Simulation summary

WMo2 [No. 164], +2.4% uniaxial strain along [0001]; DFT (PBE); calculated band gap: 0.00 eV
LaScAl2O6 [No. 121]; DFT-LDA; calculated band gap: 2.97 eV
ordered WSe0.5Te1.5 [No. 187], P3m1 order with 15% unlike pairs; PET-OMat-S+D3(BJ) (machine-learned potential); volume: 23.2 Å³/atom
TiTaSi2 [R-3m]; DFT (PBE); density of states within about 0.2 eV of the Fermi level: 0.623 states/eV per atom; mean Fermi velocity: 3.943 10⁵ m/s
zinc-blende CdTe [F-43m], +2.4% uniaxial strain along [001]; Stillinger-Weber (force field); energy relative to the unstrained cell: 1.987 meV/atom; uniaxial stress, positive in tension: 0.779 GPa
Ba2ZrTiO6 [No. 123], -2% biaxial strain in the (110) plane; DFT (PBEsol); calculated smallest direct gap: 2.376 eV
ZrWSe3Te [No. 156]; DFT-LDA; volume: 22.1 Å³/atom
TiGeO4 [No. 47], +1% uniaxial strain along [100]; DFT (PBE); lattice constant a: 2.958 Å; lattice constant b: 6.458 Å; lattice constant c: 6.464 Å; density: 4.963 g/cm³; mean distance to the nearest neighbour: 1.937 Å; shortest distance from Ge to its first shell of neighbours: 1.922 Å
B19 MoIr; DFT (PBE); density of states within about 0.2 eV of the Fermi level: 0.670 states/eV per atom; mean Fermi velocity: 5.496 10⁵ m/s
Ta3As5 [Pmmm]; DFT (PBEsol); volume: 16.9 Å³/atom
CoPtPd2Si4 [Pm], on the lattice of CoPtNi2Si4; DFT (PBE); density of states within about 0.2 eV of the Fermi level: 0.236 states/eV per atom
ordered Mg0.5Zn0.5O [No. 166], -1.5% uniaxial strain along [0001]; DFT (PBEsol); mean transverse strain: 0.369 %
GaAl2N3 [No. 156], +1% biaxial strain in the (0001) plane; PBE+D3(BJ); volume: 11.2 Å³/atom
hcp iron [No. 194]; MEAM (force field); volume: 11.8 Å³/atom; vs measured: Fe (Im-3m): volume = 11.73 Å³/atom (diffraction)
ordered GaSe0.25S0.75 [No. 156], +2.4% uniaxial strain along [1-100]; PET-OMat-S+D3(BJ) (machine-learned potential); volume: 22.5 Å³/atom
Al2PN [No. 115]; PET-OMAD-S (machine-learned potential); formation energy: -0.76 eV/atom
ordered InAs0.5Sb0.5 [No. 21], -1.5% uniaxial strain along [100]; DFT-LDA; density of states within about 0.2 eV of the Fermi level: 0.390 states/eV per atom; energy relative to the unstrained cell: 1.136 meV/atom; uniaxial stress, positive in tension: -1.108 GPa
Sn2SbVO6 [No. 38]; DFT (PBE) (remark: doubtful); mean electron effective mass: 0.76 m_e
HfTi6N7 [I4/mmm]; GFN1-xTB (tight binding); elastic constant C44: 102.0 GPa; Poisson's ratio (Hill average): 0.291; longitudinal speed of sound in a polycrystal: 7.211 km/s; transverse speed of sound in a polycrystal: 3.914 km/s; elastic Debye temperature: 618.4 K
Zn6SSe3Te2 [No. 156], at 4.5 GPa; PET-OMat-S (machine-learned potential); volume: 23.2 Å³/atom
ordered Ti0.5Zr0.5S2 [No. 156], -0.75% uniaxial strain along [11-20]; hybrid DFT (HSE06); calculated smallest direct gap: 1.175 eV
cubic nickel diarsenide; LDA (VWN); calculated band gap: 0.00 eV; vs measured: NiAs2 (β, rammelsbergite, marcasite type, Pnnm): band gap = 0.05 eV (ceramic, approximate thermal gap from 400-500 K data, sintered sample, resistivity versus temperature)
Ge2CO6 [No. 5], on the lattice of Si2CO6; DFT (PBE); mean distance to the nearest neighbour: 1.553 Å
ordered In0.5Ga0.5N [No. 46]; DFT (PBE); energy relative to the R3m order: -12.62 meV/atom